Crystal & Symmetry & System & observed & Functional & Remark & Result \\
\hline
Na2GeTeO6 & R-3 & - & Na2GeTeO6 (P-31c): volume 11.96 Å³/atom (diffraction) & PBEsol & - & atomic volume 10.6 Å³ per atom \\
Ba3SrBi2O & Immm & - & - & PBEsol+D3 & - & m_e* 0.13 m₀ \\
hexagonal LiO & P63/mmc & +1% biaxial strain in the (11-20) plane & unstrained LiO (P63/mmc): optical gap 3.0 eV (powder, 295 K, UV/Vis diffuse reflectance) & HISS & - & computed energy gap 5.55 eV \\
Au4H4SeS3 & Cm & (100) plane strained biaxially by -2.4%, remaining dimensions unchanged & - & r2SCAN+D3(BJ) & - & avg. NN distance r_NN 1.695 Å; shortest Au–neighbor distance in the first coordination shell 2.300 Å; longest Au bond length in the first coordination shell 2.411 Å \\
In2TlAl2Sb5 & Imm2 & - & - & LDA & without LO-TO splitting & highest-frequency Γ mode without LO–TO splitting 312 1/cm \\
Na2LaBiTe4 & P2/m & - & - & LDA & doubtful & directionally averaged hole effective mass (harmonic mean) 0.349 m₀ \\
Mo2O2IBr3 & P1 & - & - & optB88-vdW & doubtful & net magnetization 0.26 μB/atom \\
Ta2Ru3In & P4/mmm & - & - & r²SCAN & - & density of states within about 0.2 eV of the Fermi energy 0.676 states/eV per atom; intraband plasma frequency ω_p (isotropic average) 3.463 eV; in-plane Drude plasma frequency 4.193 eV; c-axis Drude plasma frequency 0.899 eV; direction-averaged resistivity scaling figure of merit (ρ_0λ) 15.57 10⁻¹⁶ Ω m²; ρλ figure of merit for basal-plane transport 10.61 10⁻¹⁶ Ω m² \\
Mg4IrCu3 & P4/mmm & - & - & r2SCAN+SOC & - & atomic volume 15.0 Å³ per atom \\
CdHg2Zn2Se5 & R3m & - & - & PET-OMAD-S (machine-learned potential) & - & frequency of the lowest Γ-point optical mode (negative values denote imaginary frequencies) 19.28 1/cm \\
InGa3PSb3 & Pmm2 & - & - & HSE06 & - & computed energy gap 0.54 eV \\
Hf2Nb2Cu & I4/mmm & - & - & HSE06 & - & computed energy gap 0.00 eV \\